compound; symmetry; case; method; remark; result; experimental value
yttrium lutetium oxide (YLuO₃); P3m1; -; PBE; -; volume per atom 13.4 A^3/atom; -
Ir-Cu compound IrCu; Pm3̄m; -; SevenNet-l3i5 (machine-learned potential); -; "shear modulus (VRH average) 56.27 GPa; VRH Young's modulus 155.7 GPa; ΔE (vs. C2/m phase) -133.6 meV atom⁻¹; Poisson's ratio (Voigt–Reuss–Hill average) 0.383"; -
scandium indium gallium oxide (ScInGa₂O₆); R3; -; GW (G₀W₀@PBE); -; calculated energy gap 4.36 eV; -
cesium thallium bromide (CsTlBr₃); Pm3̄m; -3% uniaxial strain parallel to [110]; PBE; -; calculated energy gap 0.00 eV; -
Ga₂Hf₃C₄P; R3m; -; PET-MAD-S 1.6 (machine-learned potential); -; ΔEf -0.33 eV atom⁻¹; -
Hf-Mn-Sn compound HfMn₆Sn₆; P6/mmm; collinear AFM, moments changing sign from one (0001) plane to the next; MS2; -; magnetic moment per atom 0.00 μB/atom; -
rutile-type TeO₂; -; -; SevenNet-l3i5 (machine-learned potential); -; ΔE (vs. P41212 phase) 215.1 meV atom⁻¹; -
B3 AlAs; -; -; AM05; -; calculated energy gap 1.42 eV; band gap 2.16 eV (approximate)
Ge₅Si₃C₂; R3m; +1.5% isotropic strain within the (0001) plane; PBEsol; -; "electronic DOS in a window of about ±0.2 eV centered on the Fermi energy 0.117 states/eV per atom; mean biaxial stress (tension positive) 2.429 GPa"; -
lithium chloride (LiCl); P6₃mc; -2.4% isotropic strain within the (0001) plane; PBEsol; -; low-frequency dielectric constant 4.4; unstrained LiCl (Fm-3m): static permittivity 11.95 (tabulated)
molybdenum iron germanide (Mo₃Fe₃Ge₂); Pmmm; -4.5% uniaxial strain parallel to [100]; PBE; -; volume per atom 13.8 A^3/atom; -
Zn₂SiGeP₄; Pc; +2.4% isotropic strain within the (010) plane; HSE06@PBE; -; calculated direct band gap 1.836 eV; -
Li₂Fe₂PAs; P4mm; +2% isotropic strain within the (110) plane; MACE-MPA-0 (machine-learned potential); -; volume per atom 14.4 A^3/atom; -
indium gallium nitride (InGaN₂); P3m1; -1% uniaxial strain parallel to [112̄0]; PBEsol+D3(BJ); -; "ΔE vs. the undeformed cell 0.917 meV atom⁻¹; uniaxial stress (tension positive) -1.984 GPa"; -
MgSiO₃; C2/m; -1% isotropic strain within the (001) plane; rigid-ion Morse (force field); -; "ΔE vs. the undeformed cell 2.175 meV atom⁻¹; mean biaxial stress (tension positive) -3.757 GPa"; -
Ga4Te2SeS; P3m1; -2.4% uniaxial strain along [11-20], other dimensions held; PBE+D3(BJ); -; "average nearest-neighbor distance 2.485 Å; minimum first-shell distance around S 2.419 Å; longest S bond length in the first coordination shell 2.441 Å"; -
bismuth chloride (BiCl₃); P3̄; -; PET-OMat-S+D3(BJ) (machine-learned potential); -; volume per atom 33.7 A^3/atom; BiCl3 (Pna21): volume 27.58 Å³/atom (diffraction)
ZrPtS4; P2/m; -1% uniaxial strain along [010]; PBE+D3(BJ); -; "longest S bond length in the first coordination shell 2.550 Å; average transverse strain 0.307 %"; -
cesium chromium chloride (CsCrCl₃); P6₃/mmc; -; PBEsol; -; volume per atom 26.5 A^3/atom; CsCrCl3 (P63mc): volume 28.38 Å³/atom (diffraction)
CaPbSn2O6; P4/mmm; -; TPSS; -; calculated energy gap 1.91 eV; -
zirconium sulfide (ZrS₂); -; atomically thin sheet; PBE; without LO-TO splitting; highest Γ-point phonon frequency 333 cm-1; -
Mo-Ru-Al compound MoRu₂Al; Fm3̄m; constrained to the TaRu₂Al lattice; r2SCAN; -; "electronic DOS in a window of about ±0.2 eV centered on the Fermi energy 0.994 states/eV per atom; average Fermi velocity 2.369 10⁵ m/s"; -
Mn-Co-Pd compound Mn₂CoPd; P4/mmm; -; PBE; without LO-TO splitting; highest Γ-point phonon frequency 271 cm-1; -
cubic Sr2NiWO6; Fm-3m; -; PBEsol; -; volume per atom 12.0 A^3/atom; Sr2NiWO6 (I4/m): volume 12.22 Å³/atom (diffraction)
SiGe; I4̄m2; -; PBEsol; -; "cell length a 3.926 Å; c-axis length 16.59 Å; density 3.925 g/cm³; average nearest-neighbor distance 2.391 Å; minimum first-shell distance around Si 2.371 Å; longest Si bond length in the first coordination shell 2.399 Å"; -
InGa₃PAs₃; Pmm2; +3% uniaxial strain parallel to [010]; PET-OMAD-S (machine-learned potential); -; "ΔE vs. the undeformed cell 5.582 meV atom⁻¹; uniaxial stress (tension positive) 2.523 GPa"; -
lead zirconium niobium oxide (Pb₂ZrNbO₆); P4/mmm; -; AM05; -; electronic DOS in a window of about ±0.2 eV centered on the Fermi energy 0.326 states/eV per atom; -
gold iron manganese oxide (AuFeMn₂O₆); R3; -; SevenNet-l3i5 (machine-learned potential); without LO-TO splitting; highest Γ-point phonon frequency 491 cm-1; -
niobium germanide (Nb₅Ge₃); I4/mcm; -; PET-OMAD-S (machine-learned potential); -; ΔEf -0.55 eV atom⁻¹; -
In₂GaNAs₂; Imm2; -; PBEsol; -; "density 5.999 g/cm³; average nearest-neighbor distance 2.252 Å; cell length a 3.845 Å; unit-cell edge length b 12.06 Å; c-axis length 5.530 Å; mean distance d_avg of the 4 nearest atoms from the N site 2.152 Å"; -
tantalum niobium nitride (Ta₂Nb₃N₅); P6̄m2; -; PBE; -; ΔEf -1.14 eV atom⁻¹; -
calcium nickel chromium oxide (CaNi₃Cr₄O₁₂); Im3̄; -; PBE+U; -; magnetic moment per atom 0.70 μB/atom; -